Calculated properties

LaH₂ (lanthanum dihydride) (Fm3̄m), on the lattice of LuH2
functional: DFT (r2SCAN)
remark: without LO-TO splitting
highest-frequency Γ mode without LO–TO splitting: 1382 cm-1

MgSiNSb (P3m1), +2% uniaxial strain along [0001]
functional: revPBE
E(ε) − E(0): 2.248 meV atom⁻¹
uniaxial stress σ (positive in tension): 1.661 GPa

BiSbSeTe2 (Cm), -1.6% uniaxial strain along [100]
functional: PBE+D3(BJ)
E(ε) − E(0): 0.831 meV atom⁻¹
uniaxial stress σ (positive in tension): -0.544 GPa

CuCdInO₃ (P3m1), at 15 GPa
functional: DFT-PBEsol
calculated band-gap energy: 0.00 eV

vacancy-ordered double perovskite rubidium hexabromostannate(IV), +1% biaxial strain in the (110) plane
functional: GLLB-SC
remark: doubtful
harmonic mean of the directional hole effective masses: 1.538 mₑ

TaNbTe₄ (P6̄m2), -2% biaxial strain in the (0001) plane
functional: rev-vdW-DF2
remark: doubtful
E(ε) − E(0): 9.085 meV atom⁻¹

InB4Sb5 (R3m)
functional: DFT (r2SCAN)
remark: doubtful
average DOS within approximately ±0.2 eV of the Fermi level: 0.229 states/eV per atom

Nb₆Mn₁₆Ge₇ (Fm3̄m)
functional: DFT-PBE
highest spin magnetic moment among all atomic sites: 1.770 μB

ε-zirconium(II) hydride (I4/mmm)
functional: DFT-PBEsol
mean atomic volume: 8.9 Å³/atom
measured: volume 9.13 Å³/atom (diffraction)

CoNi₄Si₁₀ (R3̄m)
functional: SevenNet-0 (machine-learned potential)
G_VRH: 20.21 GPa
Young's modulus (Voigt–Reuss–Hill average): 58.03 GPa
elastic tensor component C11: 183.7 GPa
elastic tensor component C12: 135.3 GPa
elastic tensor component C13: 129.8 GPa
elastic tensor component C33: 192.2 GPa

K₄P₃ (Cmcm), on the lattice of K4As3
functional: PBE+D3(BJ)
average DOS within approximately ±0.4 eV of the Fermi level: 0.268 states/eV per atom

anatase titania (I4₁/amd)
functional: AM05
harmonic mean of the directional hole effective masses: 1.428 mₑ
measured: hole mass 0.8 m_e (anatase, 298 K)